Calculated properties

Tl2SnCl6 in Fm-3m was studied in r2SCAN+rVV10 shifted to the HSE06 gap, where its refractive index at long wavelengths equals 1.97, its electronic permittivity equals 3.88, its refractive index at 589 nm equals 2.02, its Abbe number equals 28, its onset of direct absorption at 1 per μm equals 4.37 eV and its calculated onset above band gap equals 0.90 eV. When it is measured, the refractive index is 1.886 (powder, at 589 nm, grain immersion in white light).

Within r2SCAN+rVV10 shifted to the HSE06 gap, CsNbBr6 in #15 is found to have a refractive index at long wavelengths of 2.27, an electronic permittivity of 5.15, a refractive index at 589 nm of 2.66, a birefringence at long wavelengths of 0.053, a birefringence at 589 nm of 0.168 and an onset of direct absorption at 1 per μm of 2.43 eV.

Within r2SCAN+rVV10 shifted to the HSE06 gap, NaLiCu2I4 in #121 is found to have a refractive index at long wavelengths of 1.98, an electronic permittivity of 3.90, a refractive index at 589 nm of 2.04, a birefringence at long wavelengths of 0.037, a birefringence at 589 nm of 0.048 and a Abbe number of 19.

PmH2Br in #164 was studied in r2SCAN+rVV10 shifted to the HSE06 gap, where its refractive index at long wavelengths equals 2.25, its electronic permittivity equals 5.07, its refractive index at 589 nm equals 2.41, its birefringence at long wavelengths equals 0.165, its birefringence at 589 nm equals 0.277 and its onset of direct absorption at 1 per μm equals 2.68 eV.

FeGeOS in P212121 was studied in r2SCAN shifted to the HSE06 gap, where its refractive index at long wavelengths equals 2.41, its electronic permittivity equals 5.79, its refractive index at 589 nm equals 2.64, its birefringence at long wavelengths equals 0.162, its birefringence at 589 nm equals 0.220 and its onset of direct absorption at 1 per μm equals 2.37 eV.

CsThS2F in #11 was studied in r2SCAN+rVV10 shifted to the HSE06 gap, where its refractive index at long wavelengths equals 1.98, its electronic permittivity equals 3.94, its refractive index at 589 nm equals 2.06, its birefringence at long wavelengths equals 0.233, its birefringence at 589 nm equals 0.277 and its Abbe number equals 18.

C10H10Br4I2N2O2U in #2 was studied in r2SCAN shifted to the HSE06 gap + SOC, where its refractive index at long wavelengths equals 1.85, its electronic permittivity equals 3.44, its refractive index at 589 nm equals 1.91, its birefringence at long wavelengths equals 0.355, its birefringence at 589 nm equals 0.408 and its Abbe number equals 18.

Fr2Ga2As2Se in C2/m was studied in r2SCAN+rVV10 shifted to the HSE06 gap, where its refractive index at long wavelengths equals 2.76, its electronic permittivity equals 7.63, its refractive index at 589 nm equals 3.25, its birefringence at long wavelengths equals 0.255, its birefringence at 589 nm equals 0.382 and its onset of direct absorption at 1 per μm equals 1.53 eV.

C6H24F6N2O2Sn in #12 was studied in r2SCAN+rVV10 shifted to the HSE06 gap, where its refractive index at long wavelengths equals 1.45, its electronic permittivity equals 2.10, its refractive index at 589 nm equals 1.46, its birefringence at long wavelengths equals 0.012, its birefringence at 589 nm equals 0.012 and its Abbe number equals 86.

MoTe2 in P-6m2 was studied in r2SCAN+rVV10 shifted to the HSE06 gap, where its refractive index at long wavelengths equals 3.62, its electronic permittivity equals 13.1, its refractive index at 589 nm equals 4.94, its birefringence at long wavelengths equals 0.938, its birefringence at 589 nm equals 2.032 and its onset of direct absorption at 1 per μm equals 1.49 eV. As measured, MoTe2 (2H, P63/mmc) has a refractive index of 4.84 (at 1550 nm, in the basal plane, spectroscopic ellipsometry) and an electronic permittivity of 20.3 (in the basal plane, infrared reflectivity). As measured, MoTe2 (P63/mmc) has a size of the birefringence of 1.54 (roughly, negative, for light of 1,550 nm, by spectroscopic ellipsometry, on exfoliated multilayer flakes).

Pd2GeO6 in #58 was studied in r2SCAN shifted to the HSE06 gap, where its refractive index at long wavelengths equals 2.85, its electronic permittivity equals 8.13, its refractive index at 589 nm equals 3.35, its birefringence at long wavelengths equals 0.276, its birefringence at 589 nm equals 0.309 and its onset of direct absorption at 1 per μm equals 2.05 eV.

Pb2(C2O4)Br2 in #12 was studied in r2SCAN+rVV10 shifted to the HSE06 gap, where its refractive index at long wavelengths equals 2.14, its electronic permittivity equals 4.60, its refractive index at 589 nm equals 2.22, its birefringence at long wavelengths equals 0.112, its birefringence at 589 nm equals 0.110 and its Abbe number equals 20.

Within r2SCAN shifted to the HSE06 gap, Cu2FeInSe4 in #121 is found to have a refractive index at long wavelengths of 3.36, an electronic permittivity of 11.3, a refractive index at 589 nm of 4.60, a birefringence at long wavelengths of 0.209, a birefringence at 589 nm of 0.674 and an onset of direct absorption at 1 per μm of 1.22 eV.

Within r2SCAN+rVV10 shifted to the HSE06 gap, CeTe2Br2 in #12 is found to have a refractive index at long wavelengths of 3.58, an electronic permittivity of 12.8, a refractive index at 589 nm of 2.42, a birefringence at long wavelengths of 1.346, a birefringence at 589 nm of 2.300 and an onset of direct absorption at 1 per μm of 0.55 eV.

MgSiP2 in Pna21 was studied in r2SCAN shifted to the HSE06 gap, where its refractive index at long wavelengths equals 2.76, its electronic permittivity equals 7.61, its refractive index at 589 nm equals 3.00, its birefringence at long wavelengths equals 0.034, its birefringence at 589 nm equals 0.054 and its onset of direct absorption at 1 per μm equals 2.91 eV. Experimentally, MgSiP2 (I-42d) has an electronic permittivity of 7.423 (single crystal, in the basal plane, ellipsometry).

K2PdS2 in #71 was studied in r2SCAN shifted to the HSE06 gap, where its refractive index at long wavelengths equals 2.26, its electronic permittivity equals 5.12, its refractive index at 589 nm equals 2.45, its birefringence at long wavelengths equals 0.655, its birefringence at 589 nm equals 0.891 and its onset of direct absorption at 1 per μm equals 2.86 eV.